Ti3CO2 (Fddd)
functional: DFT (r2SCAN)
volume: 9.9 Å³/atom

KAlH2 (Cmcm)
functional: DFT (r2SCAN)
volume: 19.3 Å³/atom

As1 S2 Sc3 (P-3m1)
functional: DFT (r2SCAN)
volume: 18.6 Å³/atom

Pd1 Si1 Ti1 (Pnma)
functional: DFT (r2SCAN)
volume: 14.7 Å³/atom

Rh3 Zn4 (R-3)
functional: DFT (r2SCAN)
volume: 13.4 Å³/atom

Ag17 Cu23 (P1)
functional: DFT (r2SCAN)
volume: 14.0 Å³/atom

Cu2 S2 Se1 Zr1 (C2/m)
functional: DFT (r2SCAN)
volume: 20.2 Å³/atom

YVO2(SeO3)2 (P21/c)
functional: DFT (r2SCAN)
volume: 16.2 Å³/atom
measured: YVO2(SeO3)2 (Aem2): volume 12.89 Å³/atom (298 K, diffraction)

Ir5 Mn3 (Cmmm)
functional: DFT (r2SCAN)
volume: 13.8 Å³/atom

Ca3Ga2Ge4O14 (C2)
functional: DFT (r2SCAN)
volume: 12.2 Å³/atom

MnVO4 (C2/c)
functional: r²SCANh
volume: 12.0 Å³/atom

Mg1 Ti3 (P6$_{3}$/mmc)
functional: DFT (r2SCAN)
volume: 18.6 Å³/atom